Computed values

- C3I3N3 (R-3c): HSE06+D3 calculated band gap 3.93 eV
- Ca2Al2SiGeO8F2 (#5): HSE06+BSE binding energy of the lowest direct exciton 0.900 eV, refractive index at 589 nm with excitons 1.750
- HIrS2 (#31): G0W0+BSE median energy of the optical transitions 2.597 eV
- GeBi2Sb2Te7 (#164): HSE calculated band gap 0.74 eV
- Hf4SnC3 (#194): WC density of states within about 0.4 eV of the Fermi level 0.236 states/eV per atom
- CaHgAs (#12): GGA-PBEsol bulk modulus 52 GPa
- C30H36Br2N2O4 (#2): rVV10 (remark: doubtful: the cell isn't fully relaxed) lowest optical phonon at the zone centre (negative if imaginary) 30.28 cm⁻¹
- LaIrGaSi (#63): GGA-PBEsol formation energy -0.89 eV per atom
- ReNiSn (#215), at a pressure of 5 GPa: MS0 density of states within about 0.4 eV of the Fermi level 0.867 states/eV per atom, spin polarisation near the Fermi level 4.77 %, largest spin moment on one atom 0.369 μB
- ordered NiBr0.5Cl1.5 (#2), ordered P-1 structure with 43% unlike-atom pairs: HSE (remark: doubtful: it includes the strain energy of another functional's geometry) energy relative to the P1 order with 50% unlike pairs -0.389 meV/atom
- WIrCu (#107): GGA-PBEsol density of states within about 0.2 eV of the Fermi level 0.661 states/eV per atom, mean Fermi velocity 2.856 10⁵ m/s
- Mo2Au (I4/mmm), at 10 GPa: r²SCAN lattice constant a 2.649 Å, lattice constant c 13.27 Å, density 13.87 g/cm³, mean distance to the nearest neighbour 2.649 Å, shortest distance from Au to its first shell of neighbours 2.649 Å, longest distance from Au to its first shell of neighbours 2.894 Å
- Ba2Zn2In (#15): GGA-PBEsol lowest optical phonon at the zone centre (negative if imaginary) 31.94 cm⁻¹
- MoNi2Cu (#123): r²SCAN density 9.609 g/cm³, mean distance to the nearest neighbour 2.515 Å, lattice constant a 2.615 Å, lattice constant c 6.999 Å, mean distance from the Cu site to its 12 nearest neighbours 2.527 Å
- ReFeAl (#107): SevenNet-l3i5 (machine-learned potential) (remark: doubtful: it relaxed to a cell whose proportions differ from the given one's by over 8%) volume 12.8 Å³ per atom
- Y2OsPt3Si4 (#115): r²SCAN elastic constant C33 267.6 GPa, elastic constant C44 79.36 GPa, Poisson's ratio (Hill average) 0.307, longitudinal speed of sound in a polycrystal 5.230 km/s, transverse speed of sound in a polycrystal 2.761 km/s, elastic Debye temperature 358.1 K
- Ni6Al5Ge (#65): GGA-PBEsol density of states within about 0.4 eV of the Fermi level 0.400 states/eV per atom, shear modulus (Hill average) 69.63 GPa, Young's modulus (Hill average) 184.4 GPa, Poisson's ratio (Hill average) 0.324, longitudinal speed of sound in a polycrystal 6.372 km/s, transverse speed of sound in a polycrystal 3.252 km/s
- Pd3Se4 (C2/m): GGA-PBEsol density of states within about 0.2 eV of the Fermi level 0.443 states/eV per atom
- bcc argon: r2SCAN+D3(BJ)-ATM volume 38.3 Å³ per atom
- Cs2FeBrF6 (I4/mmm), -2.4% uniaxial strain along [110]: r²SCAN mean transverse strain 0.404 %
- HfWCSi (#160): rSCAN mean Fermi velocity 3.683 10⁵ m/s
- C18H10Cl2O2S2 (#2), -1.2% uniaxial strain parallel to [100]: HISS (remark: doubtful) hole mass (harmonic mean over directions) 7.580 m_e
- Pt3Tl2SeS (#160): MACE-MPA-0 (machine-learned potential) (remark: doubtful: it relaxed to a cell whose proportions differ from the given one's by over 8%; without LO-TO splitting) highest zone-center phonon 271 cm⁻¹
- HfCr2N (#38): GGA-PBEsol magnetic moment 0.12 μB per atom
- YMnPdGe2 (I-4m2): GGA-PBEsol volume 17.4 Å³ per atom
- PbCr2O5 (#11): GGA-PBEsol (remark: not the ground state) elastic Debye temperature 330.2 K
- ErPS4 (I41/amd): HISS magnetic moment 0.50 μB per atom
- CaSnO3 (R-3), -4.5% biaxial strain in the (0001) plane: rigid-ion Morse (force field) volume 12.7 Å³ per atom; vs expt.: unstrained CaSnO3 (R-3): volume 13.29 Å³/atom (diffraction)
- Ge2H6O2S (Cmcm): HSE06+BSE binding energy of the lowest direct exciton 1.381 eV, energy of the lowest bright exciton 2.964 eV, refractive index at 589 nm with excitons 1.953
- LiNbIrGa (#216): GGA-PBEsol lowest optical phonon at the zone centre (negative if imaginary) 186.3 cm⁻¹
- MnIr2Zn (#123): DFT-LDA (remark: not the ground state) density of states within about 0.2 eV of the Fermi level 0.852 states/eV per atom, mean Fermi velocity 3.997 10⁵ m/s, largest spin moment on one atom 0.000 μB
- Hf3Ni3Ge2Si (#189): r²SCAN lattice constant a 6.394 Å, lattice constant c 3.776 Å, density 10.99 g/cm³, mean distance to the nearest neighbour 2.520 Å, shortest distance from Ni to its first shell of neighbours 2.435 Å, longest distance from Ni to its first shell of neighbours 2.985 Å